Computed values

r2SCAN gives monoclinic strontium iron molybdenum oxide (Sr3Fe2MoO9) (space group C2/m) an E_f of -2.54 eV per atom.
r2SCAN predicts that orthorhombic Cu2SiTe2S (space group Cmc2_1) has an E_f of -0.19 eV per atom.
HSE06 predicts that monoclinic ordered Sr0.2Ca0.8O (space group C2/m) has an E_f of -2.93 eV per atom.
r2SCAN gives monoclinic intermetallic Li6TlIn3 (space group P2_1/m) an E_f of -0.32 eV per atom.
r2SCAN predicts that Li3AlH6 (space group R-3) has an E_f of -0.34 eV per atom. As measured, it has a formation enthalpy of -311 kJ/mol (most negative of the experimental literature values in a review).
r2SCAN gives hcp Pr (space group P6_3/mmc) an E_f of 0.03 eV per atom.
r2SCAN predicts that cubic lanthanum cobalt silicide (La3Co4Si4) (space group I-43m) has an E_f of -0.60 eV per atom.
r2SCAN predicts that orthorhombic zinc beryllium sulfide (ZnBe2S3) (space group Fdd2) has an E_f of -1.13 eV per atom.
r2SCAN gives Ti6ON2 (space group P-31m) an E_f of -1.62 eV per atom.
r2SCAN gives Zn2Ge3O8 (space group C2/m) an E_f of -1.75 eV per atom.
r2SCAN gives Na2MgSiO4 (space group Pc) an E_f of -2.67 eV per atom.
r2SCAN gives Er2Si2O7 (space group C2/m) an E_f of -3.55 eV per atom.
r2SCAN gives CuMg2GaTe4 (space group I-42m) an E_f of -0.67 eV per atom.
r2SCAN predicts that La2SeS2 (space group P-3m1) has an E_f of -2.46 eV per atom.
HSE06 gives triclinic bismuth molybdenum oxide (Bi14MoO24) (space group P1) an E_f of -1.22 eV per atom.
r2SCAN gives tetragonal Ni4La2GeP3 (space group P4mm) an E_f of -0.97 eV per atom.
r2SCAN predicts that orthorhombic tantalum nickel selenide (Ta2Ni3Se8) (space group Pbam) has an E_f of -0.69 eV per atom.
r2SCAN predicts that alpha-TaBiO4 has an E_f of -2.43 eV per atom.
r2SCAN predicts that Ir2HfSi (space group Pnma) has an E_f of -0.98 eV per atom.
r2SCAN+U gives orthorhombic magnesium iron oxide (Mg2FeO4) (space group Cmmm) an E_f of -2.30 eV per atom.
r2SCAN predicts that trigonal Cu2SrGeS4 (space group P3_221) has an E_f of -0.94 eV per atom.
r2SCAN gives Co2Al2Si (space group P-3m1) an E_f of -0.45 eV per atom.
r2SCAN predicts that tetragonal holmium iron cobalt germanide (HoFeCoGe2) (space group I-4m2) has an E_f of -0.48 eV per atom.
r2SCAN predicts that orthorhombic intermetallic Ho2HgPb3 (space group Amm2) has an E_f of -0.46 eV per atom.
r2SCAN predicts that rhombohedral titanium molybdenum carbide (Ti2Mo2C3) (space group R-3m) has an E_f of -0.63 eV per atom.
HSE06 gives rhombohedral rubidium tin oxide (Rb2Sn2O3) (space group R-3m) an E_f of -1.40 eV per atom.
r2SCAN gives NaTc3As2 (space group C2/m) an E_f of -0.32 eV per atom.
r2SCAN predicts that trigonal intermetallic Er2Pd3In (space group P-3m1) has an E_f of -0.92 eV per atom.
r2SCAN predicts that hexagonal calcium copper phosphide (CaCuP) (space group P6_3/mmc) has an E_f of -1.00 eV per atom.
r2SCAN predicts that tetragonal thorium technetium silicide (ThTc2Si2) (space group I4/mmm) has an E_f of -0.69 eV per atom.
HSE06 gives K6Ti2O7 (space group P21/c) an E_f of -2.28 eV per atom.
r2SCAN+rVV10 gives S4N2 (space group P42nm) an E_f of 0.42 eV per atom.